Computed values

When monoclinic strontium zirconium ruthenium oxide Sr2ZrRuO6 (C2/m, #12) is calculated with WC, the calculated band gap E_g is 0.00 eV.
When rutile TiO2 (P42/mnm) (at 6 GPa) is calculated with PBE0, the calculated band gap E_g is 4.11 eV. In experiments on TiO2 (rutile, P42/mnm) at ambient pressure, the band gap is 3.02 eV (direct).
We ran r2SCAN+D3(BJ) on Zr2SeTe3 (Pm) and found that its calculated band gap E_g is 0.00 eV.
When hexagonal SbNbC2 (P63mc, #186) is calculated with PBEsol (remark: doubtful: it relaxed to a cell whose proportions differ from the given one's by over 8%), the calculated band gap E_g is 0.00 eV.
We ran PBE on rhombohedral Sr2HgB2O6 (R-3m, #166) (biaxial ε_∥ = -3%, (0001) plane) and found that its calculated band gap E_g is 1.14 eV.
We ran WC on tetragonal SmSbTe (P4/nmm, #129) (+0.75% [110]/[001] shear strain) and found that its calculated band gap E_g is 0.00 eV.
When hexagonal yttrium nickel boride YNi4B (P6/mmm, #191) is calculated with r2SCAN, the calculated band gap E_g is 0.00 eV. Experiment gives it a band gap of 0 eV (a metal, no gap).
We ran HSE06 on HfO2 (Pca21) and found that its calculated band gap E_g is 5.94 eV. Experimentally, HfO2 (phase not stated) has a band gap of 5.8 eV.
We ran PW91 on monoclinic zinc indium aluminum oxide Zn2InAl3O8 (Cm, #8) and found that its calculated band gap E_g is 2.13 eV.
We ran GFN1-xTB (tight binding) on hexagonal ordered W0.5Mo0.5Se2 (P-6m2, #187) ((0001)-plane biaxial strain: +4.5%, cell clamped out of plane) and found that its calculated band gap E_g is 0.46 eV. Experimentally, W0.5Mo0.5Se2 (monolayer, P63/mmc) has an optical gap of 1.57 eV (monolayer, 300 K, photoluminescence).
When orthorhombic lithium cobalt manganese nitride Li6CoMnN4 (I222, #23) ((001)-plane biaxial strain: +1.5%, cell clamped out of plane) is calculated with WC (remark: doubtful), the calculated band gap E_g is 0.00 eV.
When CdCrO2 (P21/m) is calculated with HSE06, the calculated band gap E_g is 0.00 eV.
When hexagonal K3Ag3Bi2 intermetallic (P-6m2, #187) is calculated with LDA, the calculated band gap E_g is 0.00 eV.
When rhombohedral BTO (R3m, #160) (biaxial ε_∥ = -3%, (0001) plane) is calculated with PW91, the calculated band gap E_g is 2.27 eV. In experiments on BaTiO3 (P4mm), the band gap is 3.3 eV (n-type).
We ran AM05 on Pt (Fm-3m) (at 15 GPa) and found that its calculated band gap E_g is 0.00 eV. In experiments on Pt (Fm-3m) at ambient pressure, the band gap is 0 eV (a metal, no gap).
When monoclinic ordered Ta0.25Nb0.75P (C2, #5) ((001)-plane biaxial strain: +3%, cell clamped out of plane) is calculated with HSEsol, the calculated band gap E_g is 0.00 eV.
When orthorhombic PtAuCuAl intermetallic (Pmmm, #47) (at 9 GPa) is calculated with PBEsol, the calculated band gap E_g is 0.00 eV.
When monoclinic GaAl3P2As2 (Pm, #6) (biaxial ε_∥ = +2%, (001) plane) is calculated with HSE06, the calculated band gap E_g is 2.10 eV.
When Mo3Mn3IrCo (Pm) (on the lattice of Mo3Mn3IrPt) is calculated with PBE (remark: doubtful), the calculated band gap E_g is 0.00 eV.
We ran revPBE+D3 on zinc-blende GaN (F-43m) (+2.4% uniaxial strain along [001]) and found that its calculated band gap E_g is 1.47 eV. As measured, unstrained GaN (zincblende, F-43m) has a band gap of 3.27 eV (direct).
We ran WC on tetragonal Ti2NbC2N (I4mm, #107) (in the Ti2VC2N lattice) and found that its calculated band gap E_g is 0.00 eV.
We ran HSE06 on monoclinic In6P5As (Pm, #6) ((001)-plane biaxial strain: +3%, cell clamped out of plane) (remark: doubtful: the step to a band edge, which was taken from another method's bands, may not hold here) and found that its calculated band gap E_g is 0.79 eV.
When rhombohedral ordered In0.4Ga0.6P (R3m, #160) (at 2 GPa) is calculated with PBEsol0, the calculated band gap E_g is 2.36 eV. Experiment gives In0.4Ga0.6P (alloy, F-43m) a band gap of 1.85 eV (approximate; 30-35 nm film made by In ion implantation of GaP(111) and annealing).
When cubic Ni3Mn intermetallic (Pm-3m, #221) (in the Be3Mn lattice) is calculated with LDA, the calculated band gap E_g is 0.00 eV. Experiment gives unstrained Ni3Mn (ordered fcc, Pm-3m) a band gap of 0 eV (metallic, no gap).
We ran PBEsol on hexagonal CdTe (cadmium telluride) (P6422, #181) (under uniaxial strain of -1% in the [0001] direction) (remark: doubtful: the gap is so narrow that the bands may be crossed or inverted) and found that its calculated band gap E_g is 0.06 eV. In the lab, unstrained CdTe (F-43m) shows a band gap of 1.45 eV (bulk).
We ran GFN1-xTB (tight binding) on monoclinic ordered WS0.75Se1.25 (Cm, #8) (under uniaxial strain of +1.5% in the [010] direction) and found that its calculated band gap E_g is 1.47 eV.
When tetragonal NiIrCu intermetallic (I4mm, #107) (at 3 GPa) is calculated with r2SCAN, the calculated band gap E_g is 0.00 eV.
We ran PW91 on trigonal chromium tungsten aluminum nitride Cr2WAlN4 (P3m1, #156) (remark: doubtful) and found that its calculated band gap E_g is 0.00 eV.
When trigonal hafnium tantalum molybdenum carbide HfTaMoC3 (P-3m1, #164) (at 20 GPa) is calculated with SCAN, the calculated band gap E_g is 0.00 eV.
When Janus SnSSe (P3m1) is calculated with PBE0@PBE, the calculated band gap E_g is 2.09 eV. Measurements on SnSSe (alloy, P-3m1) find a band gap of 1.59 eV (nanostructure, diffuse reflectance).
We ran PBEsol on hexagonal Ge3Hf3N8 (P-6, #174) and found that its calculated band gap E_g is 1.54 eV.
When hexagonal gallium niobium carbide GaNbC2 (P63mc, #186) (biaxial ε_∥ = +3%, (11-20) plane) is calculated with HSE06@PBE, the calculated band gap E_g is 1.01 eV.